r2SCAN+rVV10 predicts that K3BiO (P21/m) has an average volume per atom of 31.4 A^3/atom. HSE06 gives La7Cu16SnO32 (P1) an average volume per atom of 11.8 A^3/atom. r2SCAN+rVV10 predicts that tetragonal As3CsRh4Zn (P4/mmm, #123) has an average volume per atom of 19.1 A^3/atom. r2SCAN predicts that triclinic C10InN20Zn9 (P1, #1) has an average volume per atom of 13.4 A^3/atom. r2SCAN predicts that CoNiAlSi (F-43m) has an average volume per atom of 11.0 A^3/atom. r2SCAN+rVV10 gives tetragonal AlKSi (P4/nmm, #129) an average volume per atom of 24.4 A^3/atom. r2SCAN gives cubic HfNi12Zn3 (Im-3m, #229) an average volume per atom of 11.4 A^3/atom. r2SCAN+U predicts that tetragonal NbO10V9 (I41/a, #88) has an average volume per atom of 10.2 A^3/atom. HSE06+D3 gives orthorhombic As2GaLiRb2 (Ibam, #72) an average volume per atom of 24.9 A^3/atom. r2SCAN+rVV10 predicts that monoclinic AgMgNaO4Sn (P21/c, #14) has an average volume per atom of 12.2 A^3/atom. r2SCAN predicts that Nb3VO10 (P-4) has an average volume per atom of 13.6 A^3/atom. r2SCAN gives monoclinic Al2Se7Si2 (C2, #5) an average volume per atom of 25.9 A^3/atom. r2SCAN predicts that tetragonal HgMg24O32Zn7 (P4/mmm, #123) has an average volume per atom of 9.6 A^3/atom. r2SCAN+rVV10 gives monoclinic As3CuSn2 (Cc, #9) an average volume per atom of 25.2 A^3/atom. r2SCAN predicts that orthorhombic CsCuTe3Th (Cmcm, #63) has an average volume per atom of 37.2 A^3/atom. r2SCAN gives TaOsB (Pnma) an average volume per atom of 12.6 A^3/atom. r2SCAN predicts that monoclinic HfO2S2Zr (P21, #4) has an average volume per atom of 15.4 A^3/atom. r2SCAN predicts that LuNi3Rh3As4 (P-6m2) has an average volume per atom of 14.4 A^3/atom. r2SCAN+rVV10 predicts that AgCdBeAlS4 (I-4) has an average volume per atom of 19.9 A^3/atom. r2SCAN+rVV10 gives rhombohedral PbSe3Te (R3c, #161) an average volume per atom of 32.1 A^3/atom. r2SCAN+U predicts that tetragonal BaMoO3 (P4/mmm, #123) has an average volume per atom of 13.6 A^3/atom. r2SCAN+U gives orthorhombic ordered Hf0.5Ti0.5O2 (Pmma, #51) an average volume per atom of 12.7 A^3/atom. PBEsol predicts that tetragonal CaO2Y (P4/mmm, #123) has an average volume per atom of 13.4 A^3/atom. HSE06 gives tetragonal AsLuOZn (P4/nmm, #129) an average volume per atom of 16.8 A^3/atom. HSE06 predicts that GaCrV2O6 (R3) has an average volume per atom of 9.9 A^3/atom. r2SCAN gives tetragonal AlPbRu3Ti3 (I4/mmm, #139) (nonmagnetic calculation) an average volume per atom of 16.1 A^3/atom. r2SCANh predicts that triclinic NbO36Ta12Y3 (P1, #1) has an average volume per atom of 12.3 A^3/atom. r2SCAN predicts that hexagonal KO3Zr2 (P63/mmc, #194) has an average volume per atom of 13.5 A^3/atom. r2SCAN gives rhombohedral AuN2Ta (R-3m, #166) an average volume per atom of 13.4 A^3/atom. r2SCAN+rVV10 predicts that orthorhombic La2Te3 (lanthanum(III) telluride) (Fddd, #70) has an average volume per atom of 40.9 A^3/atom. r2SCAN predicts that NiAs-type molybdenum mononitride has an average volume per atom of 10.0 A^3/atom. When MoN (P63mc) is measured, the volume is 10.01 Å³/atom (diffraction). r2SCAN predicts that rhombohedral Ca4O12Sn3Ti (R-3, #148) has an average volume per atom of 13.1 A^3/atom.